Computed values

formula; symmetry; system; functional; result; experiment
Pb2HfGeN4; Cm; -; GGA-PBE; hole effective mass (harmonic mean over directions) 0.856 m_0; -
ZrSiGe2; P-4m2; -; r2SCAN+rVV10; "electronic density of states near the Fermi level (within about 0.2 eV) 0.360 states/eV per atom; average band velocity magnitude at E_F 3.336 10⁵ m/s"; -
K2SbNbO6; Pmm2; ε_biax = -1% in the (100) plane; RPBE; hole effective mass (harmonic mean over directions) 1.226 m_0; -
In4Te2SeS; P3m1; -3% biaxial strain in the (0001) plane; PET-OMat-S+D3(BJ) (machine-learned potential); "strain-induced change in total energy 12.78 meV atom⁻¹; mean in-plane stress σ_∥ (positive = tensile) -2.281 GPa"; -
ScAuGe; P63mc; 10 GPa; r²SCAN; "length of lattice vector a 4.243 Å; lattice parameter c 6.658 Å; theoretical density 10.06 g/cm^3; average nearest-neighbor distance ⟨d_NN⟩ 2.618 Å; smallest first-neighbour distance of gold 2.533 Å; longest Au bond length in the first coordination shell 2.790 Å"; ScAuGe (P63mc) at ambient pressure: a = 4.308 Å (Guinier powder X-ray diffraction)
TiNbO4; I-4m2; -; GGA-PBE; magnetic moment 0.09 μB per atom; -
Zr2PtNiSn2; R3m; +3% [1-100] uniaxial strain; PET-MAD-S 1.6 (machine-learned potential); V/N 20.6 Å³ per atom; -
Rh5B4; P63/mmc; -; LAK; electronic density of states near the Fermi level (within about 0.4 eV) 0.306 states/eV per atom; -
Y3ScCu4; Im-3m; ε_biax = +0.5% in the (111) plane; GGA-PBE; calculated E_g 0.00 eV; -
NaScO2; I41/amd; 4.5 GPa; SevenNet-l3i5 (machine-learned potential); V/N 11.3 Å³ per atom; NaScO2 (R-3m) at ambient pressure: volume = 11.77 Å³/atom (diffraction)
hexagonal BaTiO3; -; -1% [0001] uniaxial strain; SevenNet-0+D3(BJ) (machine-learned potential); V/N 13.3 Å³ per atom; unstrained BaTiO3 (P63/mmc): volume = 13.21 Å³/atom (296 K, diffraction)
Ti3Co2NiSi3; Amm2; +3% [100] uniaxial strain; PW91; electronic density of states near the Fermi level (within about 0.2 eV) 0.708 states/eV per atom; -
BaCeO2F2; R3m; ε_biax = +1% in the (10-10) plane; GGA-PBE; "strain-induced change in total energy 0.794 meV atom⁻¹; mean in-plane stress σ_∥ (positive = tensile) 0.937 GPa"; -
Fe4CoNi3; P4mm; -; GGA-PBEsol; enthalpy of formation 0.02 eV/atom; -
PdTe2; Pa-3; -; GGA-PBEsol; V/N 23.6 Å³ per atom; PdTe2 (P-3m1): volume = 23.90 Å³/atom (113 K, diffraction)
CsAlS2; Fd-3m; -; GGA-PBEsol; V/N 32.3 Å³ per atom; -